Computed values

Formula  Space group  Case  Method  Remark  Result  expt.
Sc2RuIn  P4/mmm  -  PBEsol  -  density ρ 6.75 g/cm^3; E_compound − E_competing phases -28 meV atom⁻¹; DOS(EF) 0.34 per eV per atom  -
CaZr2Rh3  P4/mmm  (001) surface  r2SCAN  -  energy of adsorption of H2O (r²SCAN meta-GGA) -0.79 eV; energy of adsorption of NH3 (r²SCAN meta-GGA) -0.64 eV; r²SCAN relative adsorption energy ΔΔE_ads(H2O − NH3) -0.154 eV  -
Rb4CaBr6  R-3c  -  r2SCAN  -  formation energy from the elements -2.10 eV per atom  -
Mg3Se2S  P-3m1  -  r2SCAN+rVV10  -  average volume per atom 19.3 A^3/atom  -
LiBC  P63/mmc  -  HSE06  -  calculated smallest direct gap 1.95 eV; density ρ 2.19 g/cm^3; E_compound − E_competing phases -96 meV atom⁻¹  -
Ta11RuSi24  C2  dilute Ru solute  r2SCAN  -  dopant solution energy -0.65 eV; dopant solution energy at the solubility limit 1.05 eV; ΔV per solute atom -5.1 Å3; vacancy–solute binding energy Eb 0.57 eV  -
D03 Cu3Al  -  -  r2SCAN  -  formation energy from the elements -0.18 eV per atom  Cu3Al (phase not stated): formation enthalpy -16.8 kcal/mol (298 K)
YZr15N16  Im-3m  no spin  r2SCAN  -  formation energy from the elements -1.94 eV per atom  -
AlAsO3  Pnma  -  rev-vdW-DF2  -  average volume per atom 9.9 A^3/atom  -
Co4Ga3Ge  Im-3m  -  r2SCAN  -  r.m.s. velocity on the Fermi surface 6.04 10⁵ m/s; ωp,a 4.57 eV; b-axis plasma frequency 4.57 eV; ωp (E ∥ c) 4.57 eV  -
NdMoBO6  P21/c  -  r2SCAN  -  density ρ 5.13 g/cm^3; E_compound − E_competing phases 14 meV atom⁻¹  -
Sn3Se4  Pbam  -  r2SCAN  -  magnetic moment per atom 0.00 μB/atom  -
Y3GeSe2  Immm  (105) surface plane  r2SCAN+rVV10  -  vacuum work function 2.97 eV  -
γ2-CoZn13  -  -  RPBE  −1.10 eV and −1.63 eV on other faces  RPBE adsorption energy of CO -0.10 eV  -
Fe2Co2Al  R-3m  -  r2SCAN  -  density ρ 7.45 g/cm^3; E_compound − E_competing phases 16 meV atom⁻¹; cohesive energy Ec 4.77 eV per atom; DOS(EF) 0.34 per eV per atom  -
Na2CuTaSe4  C2/c  -  DD-RSH-CAM with spin-orbit coupling  -  calculated energy by which the lowest direct gap exceeds the band gap with the DD-RSH-CAM functional 0.07 eV  -
D0a TaNi3  -  -  r2SCAN+rVV10  -  bulk modulus B0 252 GPa  -
V5Mo4Al  C2/m  -  r2SCAN+rVV10  -  magnetic moment per atom 0.00 μB/atom  -
MgHg2Te3  Cc  copper at an interstitial site (Cu_{i})  r2SCAN+rVV10  -  Eb of one added Cu atom -1.53 eV; ΔV on adding one Cu atom 19.2 Å3; M_tot(host cell + one Cu atom) − M_tot(host cell) 0.00 Bohr magnetons  -
Fe7Ge  I4/mmm  (001) surface plane, slab: large  r2SCAN  -  Ead of H using r²SCAN -0.80 eV; Ead of N using r²SCAN -1.77 eV; E_ads(H) − E_ads(N) (r2SCAN) 0.968 eV  -
Ba6Ni5O15  R32  neutral oxygen monovacancy (V_{O}), O-rich  r2SCAN  -  formation energy 1.24 eV  -
BiSc6Te5  C2/m  -  r2SCAN+rVV10  99% if the elements aren't told apart  dominant facet family's share of the equilibrium crystal shape (ECS) area 66 %  -
alpha-Al2O3  -  no spin  r2SCAN  -  average volume per atom 8.5 A^3/atom  Al2O3 (R-3c): volume 8.48 Å³/atom (diffraction)
B1 AgF  -  -  r2SCAN+rVV10  -  formation energy from the elements -1.15 eV per atom  formation enthalpy -204.6 kJ/mol (rock salt (B1), 298.15 K)